Q: What does GGA-PBE give for the (11-20) face of CsLuS2 (R-3m) (4.0 Å slab)?
A: The E_vac − E_VBM is 4.96 eV.

Q: What does r²SCAN give for the (11-20) surface of PbSbAsO6 (P312) (5.2 Å film)?
A: The EA is 3.86 eV.

Q: What does GGA-PBE give for WMoGe2Si2 (Cmmm)?
A: The volume per atom is 14.5 Å3/atom.

Task: estimate the MACE-MPA-0+D3(BJ) (machine-learned potential) result for substitutional tellurium on the iodine site in marshite (copper iodide) (site fraction 1/16).
Answer: substitutional energy 0.83 eV

Q: What does GGA-PBEsol give for Ag3Ga (Pm-3m) (remark: doubtful)?
A: The mean density of states in a window of roughly ±0.4 eV centred on EF is 0.348 states/eV per atom.

Q: What does GGA-PBE give for the (11-20) face of WMo2 (P-3m1) (11.2 Å slab)?
A: The surface energy σ is 2.95 J/m².

Q: What does GGA-PBE give for substitutional selenium on the bromine site (5-fold site) in tetragonal CsAuBr3 perovskite (I4/mmm) (site fraction 1/18)?
A: The net spin magnetization integrated over the cell is 1 Bohr magnetons and the max. atomic spin moment ms is 0.386 Bohr magnetons.

Q: What does PBE+D3 give for a two-dimensional crystal of BiSbTe3 (R3m) (2 monolayers) (remark: doubtful)?
A: The EA is 4.45 eV.

Task: estimate the GGA-PBEsol result for the (11-20) face of Li2ZnSi3 (P3m1) (8.1 Å slab).
Answer: mean density of states in a window of roughly ±0.2 eV centred on EF 0.277 states/eV per atom

Task: estimate the LDA result for neutral interstitial tungsten in ordered W0.5Mo0.5O2 (P-6m2) (24-site supercell) (remark: doubtful: the moment doesn't fit the electron count, so bands are partly filled on this k-mesh).
Answer: net spin magnetization integrated over the cell 2.144 Bohr magnetons and max. atomic spin moment ms 1.815 Bohr magnetons

Q: What does LDA give for the (0 1 0) face of NaCdSb (Pnma) (7.1 Å slab) (remark: doubtful: it includes the strain energy of another functional's geometry)?
A: The surface energy σ is 0.50 J/m².

Q: What does GGA-PBEsol give for a neutral missing yttrium atom (site 2 of 2) in Sc4Y3N7 (C2/m) (42-site supercell) (remark: doubtful: the moment doesn't fit the electron count, so bands are partly filled on this k-mesh)?
A: The net spin magnetization integrated over the cell is 1.246 Bohr magnetons and the max. atomic spin moment ms is 0.152 Bohr magnetons.

Q: What does PBEsol+SOC give for the (10-10) face of osmium (P63/mmc) (14.2 Å slab)?
A: The electron work function is 5.23 eV.
Measurements on it find a work function of 5.34 eV (single crystal, (10-10) face).

Task: estimate the GLLB-SC result for SnPS3 (R-3) (remark: doubtful: differences from other cells or methods may come from unequal k-meshes, smearings or other settings).
Answer: direction-averaged hole mass mh (harmonic mean) 0.755 mₑ

Task: estimate the r²SCAN result for ReSTe (F-43m).
Answer: cell length a 10.14 angstrom, D_calc 8.823 g/cm³, nearest-neighbor distance averaged over all atoms 2.497 angstrom and smallest interatomic separation 2.336 angstrom
In experiments on it, a = 10.044 Å (296 K, diffraction).

Task: estimate the GGA-PBE result for the (100) surface of TiSiO4 (C2/m) (13.3 Å film).
Answer: EA 4.39 eV

Q: What does MACE-MPA-0 (machine-learned potential) give for a neutral missing germanium atom in zinc-blende Si0.5Ge0.5 (in the germanium-rich limit, using a cell of 54 atoms)?
A: The formation enthalpy is 2.58 eV.

Q: What does HSE06@PBE give for ordered Al0.5Ga0.5N (P3m1)?
A: The calculated smallest valence-to-conduction band gap at the same k-point is 3.986 eV.

Task: estimate the MACE-MPA-0 (machine-learned potential) result for Ni2GeSi (Pmm2).
Answer: bulk modulus 157 GPa

Task: estimate the r2SCAN+rVV10 result for TaW2MoS8 (P1) (remark: doubtful).
Answer: mean density of states in a window of roughly ±0.4 eV centred on EF 0.230 states/eV per atom

Task: estimate the LAK result for the (1 0 0) face of titania(B) (5.9 Å slab).
Answer: EA 4.53 eV
As measured, TiO2 (phase not stated) has an electron affinity of 4.1 eV (from conduction band minimum versus vacuum).

Q: What does LDA give for indium(III) antimonide?
A: The volume per atom is 33.7 Å3/atom.
As measured, it has a volume of 33.98 Å³/atom (diffraction).

Task: estimate the GGA-PBEsol result for La3Y3Nb2O14 (Pm).
Answer: direction-averaged hole mass mh (harmonic mean) 1.873 mₑ

Q: What does GGA-PBEsol give for the (11-20) face of ordered In0.8Ga0.2Sb (R3m) (6.8 Å slab)?
A: The surface energy σ is 0.47 J/m².

Task: estimate the r²SCAN result for Cd4Zn2SSe5 (P1).
Answer: calculated E_gap 1.30 eV

Q: What does PBE+D3(BJ) give for Sn2PtSe6 (R-3) (remark: doubtful: the cell and its end members may not have kept one structure)?
A: The alloy formation enthalpy from the P-3m1 parent compounds PtSe2 and SnSe2 is -24.77 meV atom⁻¹.

Task: estimate the GGA-PBE result for neutral interstitial nitrogen in ordered Hf0.5Ti0.5N (P4/mmm) (32-atom supercell, referenced to the pure elements) (remark: doubtful: it includes the strain energy of another functional's geometry).
Answer: formation enthalpy 2.65 eV

Task: estimate the rev-vdW-DF2 result for a two-dimensional crystal of Cr2F3Cl3 (R3) (layer number N = 1).
Answer: net magnetic moment μ 0.75 μB/atom

Task: estimate the RPBE result for the (0 1 0) face of distrontium silicide (Pnma) (10.2 Å slab).
Answer: EA 1.00 eV

Task: estimate the GGA-PBE result for Zn4SiGe3N8 (P1).
Answer: enthalpy of formation -0.23 eV per atom

Task: estimate the GGA-PBEsol result for the (1 1 1) face of CaF2-type cobalt disilicide (15.5 Å slab).
Answer: mean density of states in a window of roughly ±0.2 eV centred on EF 0.468 states/eV per atom

Task: estimate the HSE06@PBE result for the (100) surface of ZrO2 (P42/nmc) (5.3 Å film).
Answer: calculated smallest valence-to-conduction band gap at the same k-point 4.317 eV
Experiment gives ZrO2 (tetragonal, P42/nmc) a smallest direct gap of 5.87 eV (film, nanostructure, 5 nm layers in Al2O3 nanolaminate, Al2O3 absorption subtracted, optical transmission and reflection).